Calculated properties

According to revPBE+D3, GaIn$_{3}$As$_{4}$ (P$\bar{4}$3m) has a volume of 27.9 Å³/atom.

At the DFT-PBEsol level, NiCoSi$_{4}$ (P4/mmm) (under 6 GPa pressure) shows a change in volume of -3.014 %.

According to PBE+D3(BJ), LiOH (P2$_{1}$/m) has a computed smallest direct gap of 4.722 eV.

At the PBEsol0 level, WSTe (P$\bar{6}$m2) (+3.6% uniaxial deformation along [11$\bar{2}$0], cell otherwise fixed) (remark: doubtful: it includes the strain energy of another functional's geometry) shows an energy relative to the unstrained cell of 19.28 meV/atom.

At the DFT-PBE level, a sheet of HfSe2 shows an ionization energy of 5.75 eV.

At the DFT (LDA) level, Hf5C2N3 (C2/m) shows a formation energy of -1.95 eV/atom.

At the GFN1-xTB (tight binding) level, Sn$_{2}$Si$_{3}$Ge$_{5}$ (R3m) (strained +2.25% in shear between [010] and [001]) shows an energy relative to the unstrained cell of 1.079 meV/atom and a shear stress of 0.616 GPa.

At the DFT-PBEsol level, beta-ZrSi (-2.25% equibiaxial strain in (010)) shows a density of states within about 0.2 eV of the Fermi level of 0.275 states/eV per atom.

At the SevenNet-l3i5 (machine-learned potential) level, NbTaLiAgO$_{6}$ (R3) shows a formation energy of -2.21 eV/atom.

At the LAK level, Ti2N2O (Cmc21) shows a computed smallest direct gap of 2.582 eV.

In experiments on Sn2Ir (Fm-3m) at ambient pressure, the volume is 21.22 Å³/atom (diffraction). According to SevenNet-l3i5 (machine-learned potential), Sn$_{2}$Ir (Fm$\bar{3}$m) (under 4 GPa pressure) has a volume of 21.5 Å³/atom.

According to DFT-PBEsol, Li$_{2}$SbPO$_{6}$ (R$\bar{3}$) has a hole mass (harmonic mean over directions) of 2.182 m_e, a shear modulus (Hill average) of 118.5 GPa, a Young's modulus (Hill average) of 291.2 GPa, an elastic constant C11 of 338.5 GPa and an elastic constant C12 of 63.54 GPa.

According to PBE+U, Fe$_{3}$Li$_{2}$AsO$_{8}$ (R$\bar{3}$m) has a lattice constant a of 5.986 Å and a lattice constant c of 14.55 Å.

According to DFT-PBEsol, ZnMnO$_{2}$ (P3m1) (remark: not the ground state) has a lattice constant a of 3.300 Å, a lattice constant c of 10.62 Å, a density of 5.050 g/cm³, a mean distance to the nearest neighbour of 2.005 Å, a shortest distance from O to its first shell of neighbours of 1.984 Å and a longest distance from O to its first shell of neighbours of 2.045 Å.

At the PET-OMat-S (machine-learned potential) level, BiSnCuPd (Pmm2) shows a volume of 21.4 Å³/atom.

At the DFT (LDA) level, Zn$_{3}$CdS$_{2}$Se$_{2}$ (P3m1) (-2.4% equibiaxial strain in (0001)) shows a computed band gap of 0.36 eV.

At the DFT-PBEsol level, Ba2SbTaS6 (R-3) shows a computed band gap of 0.60 eV.

According to DFT (LDA), a 2D sheet of NbSe$_{2}$ (under an in-plane biaxial strain of -0.75%) has a lowest optical phonon at the zone centre (negative if imaginary) of 132.9 cm⁻¹.

According to DFT-PBE, MoVLa$_{2}$N$_{4}$ (P$\bar{6}$m2) has a density of states within about 0.2 eV of the Fermi level of 0.408 states/eV per atom.

According to optB88-vdW, PdTeSe (P3m1) has a formation energy of -0.26 eV/atom.

According to HSE06@PBE, a 2D sheet of SnS$_{2}$ (uniaxially strained by -0.8% along a shortest lattice vector) has an ionization energy of 7.33 eV.

According to DFT-PBE, GaAl3O6 (R3) (-3% uniaxial strain along [0001]) has an energy relative to the unstrained cell of 9.875 meV/atom and a uniaxial stress, positive in tension of -11.27 GPa.

According to PET-OMat-S (machine-learned potential), HgInNaGd (P4/nmm) has a lowest optical phonon at the zone centre (negative if imaginary) of 25.72 cm⁻¹.

According to DFT-r2SCAN, CrRe (Pm-3m) (at 16 GPa) has a density of states within about 0.2 eV of the Fermi level of 0.959 states/eV per atom and a mean Fermi velocity of 5.361 10⁵ m/s.